First-principles data

According to r²SCAN, Na₃H₂At (I4/mmm) has a hole effective mass mh* harmonically averaged over directions of 1.099 m_0.

At the r²SCAN+SOC level, PbZn₃STe₃ (R3m) shows an average volume per atom of 29.7 Å³/atom.

At the r²SCAN level, SnGe₇Si₄ (P1) (biaxially strained by +1.6% in the (001) plane) shows an average volume per atom of 23.3 Å³/atom.

According to HSE, CuGa₂AsSe₂ (I4̄m2) has a calculated band-gap energy of 0.90 eV.

At the DFT-LDA level, Rb₂HfClBr₅ (I4mm) (remark: doubtful: it includes the strain energy of another functional's geometry) shows a ΔHf of -1.95 eV atom⁻¹.

According to HISS, Hf4TaW3Si4 (I-42m) has a DOS within ~0.4 eV of EF of 0.342 states/eV per atom.

At the r²SCAN-L level, SrPd₅ (P6/mmm) shows an average volume per atom of 19.0 Å³/atom. Experimentally, it has a volume of 18.66 Å³/atom (diffraction).

According to r²SCAN, Nb3Ni (Pm-3n) has a DOS within ~0.2 eV of EF of 1.058 states/eV per atom, a shear modulus (VRH average) of 84.21 GPa, a Young's modulus E in the Hill approximation of 220.4 GPa, a c11 of 363.6 GPa, a c12 of 105.9 GPa and a c44 of 62.94 GPa.

According to r²SCAN, SrNbSbO₆ (P312) has an average volume per atom of 14.6 Å³/atom.

At the SevenNet-l3i5 (machine-learned potential) level, CaHgSe2 (R-3m) shows a frequency of the lowest Γ-point optical mode (negative values denote imaginary frequencies) of 44.05 cm^-1.

At the GGA-PBEsol level, ScRuNiAl (F-43m) shows a calculated density of 6.913 g/cc, an average nearest-neighbor distance of 2.624 Å, a lattice parameter a of 6.061 Å and a ⟨dNN⟩ (Sc site, 8-fold coordination) of 2.624 Å.

At the DFT-LDA level, NbVP (P6̄2m) shows a DOS within ~0.2 eV of EF of 0.521 states/eV per atom.

According to MACE-MPA-0 (machine-learned potential), Mg2Pb3S3Se2 (R-3m) (+1% biaxial strain in the (10-10) plane) (remark: without LO-TO splitting) has a highest phonon wavenumber at q = 0 (without LO–TO splitting) of 284 cm^-1.

At the LC-ωPBE level, BaCuO4 (P-1) shows a bulk modulus B0 of 64 GPa.

At the SevenNet-0 (machine-learned potential) level, In₃NAs₂ (P3m1) (uniaxial [0001] strain of +1.5%) shows an elastic strain energy of 1.111 meV per atom and an applied uniaxial stress (σ > 0 for tension) of 0.943 GPa.

At the GGA-PBEsol level, CoIr₃Pt₈ (C2/m) shows a bulk modulus B0 of 304 GPa.

According to GGA-PBEsol, In₂GeTe (I4̄2d) (biaxially strained by -1.6% in the (001) plane) has an average volume per atom of 31.8 Å³/atom.

At the r²SCAN+rVV10 level, V₄CrMo₅ (Amm2) shows a DOS within ~0.4 eV of EF of 0.648 states/eV per atom and an excess enthalpy over a mechanical mixture of I4/mmm V₂Cr₃ and I4/mmm V₂Mo₃ of 21.32 meV per atom.

At the EAM (force field) level, D022 WNi₃ shows a c11 of 211.0 GPa, a c12 of 292.8 GPa, a c13 of 171.0 GPa, a c33 of 216.5 GPa and a c44 of 101.8 GPa.

According to GGA-PBEsol, Ir₂Bi₂SeS (P2₁) has an average volume per atom of 20.0 Å³/atom.

At the rVV10 level, Ti2Pt2S6TeSe (Cm) shows a ΔHf of -0.84 eV atom⁻¹.

According to HSE, PtAlSi (F4̄3m) has a DOS within ~0.2 eV of EF of 0.281 states/eV per atom, a mean magnitude of the group velocity on the Fermi surface of 10.68 10⁵ m/s, a shear modulus (VRH average) of 42.28 GPa, a Young's modulus E in the Hill approximation of 116.9 GPa, a c11 of 200.8 GPa and a c12 of 147.3 GPa.

According to LDA+U, Nd₃PbN (Pm3̄m) has a magnetic moment per atom of 1.91 μB per atom.

At the SevenNet-l3i5 (machine-learned potential) level, Ba₂CaTe₃ (P3̄m1) shows an average volume per atom of 40.0 Å³/atom.

At the HSEsol level, InLiSn (F-43m) shows an average volume per atom of 21.9 Å³/atom. As measured, it has a volume of 24.80 Å³/atom (diffraction).

According to r²SCAN, CdZn₂Te₃ (Cc) has a minimum first-shell coordination distance d_min of Te of 2.641 Å and a longest Te–neighbour distance in the first coordination sphere of 2.829 Å.

At the PET-OMat-S+D3(BJ) (machine-learned potential) level, ordered Sn₀.₂Si₀.₈C (R3m) shows a c44 of 139.1 GPa, a ν (Hill average) of 0.174, a Vickers hardness (empirical model) of 23.70 GPa, an isotropic aggregate VP of 9.657 km/s, an aggregate shear-wave velocity VS of 6.066 km/s and a θD^el of 885.2 K.

According to rVV10, TiPtS₃Se (P3m1) (biaxially strained by -0.8% in the (0001) plane) has an average volume per atom of 20.3 Å³/atom.

At the HSE level, ZrWS₂Te₂ (P3m1) shows a DOS within ~0.2 eV of EF of 0.168 states/eV per atom.

At the PET-OMAD-S (machine-learned potential) level, Sr₃NBi (Pm3̄m) shows a shear modulus (VRH average) of 42.71 GPa, a Young's modulus E in the Hill approximation of 99.27 GPa, a c11 of 108.0 GPa, a c12 of 19.50 GPa, a c44 of 41.72 GPa and a ν (Hill average) of 0.162.

According to PBEsol+D3, NaSr2InI2Br4 (P1) has a calculated band-gap energy of 3.27 eV.

At the DFT-LDA level, MgTe (R3m) shows an average volume per atom of 32.3 Å³/atom. As measured, MgTe (P63mc) has a volume of 32.42 Å³/atom (diffraction).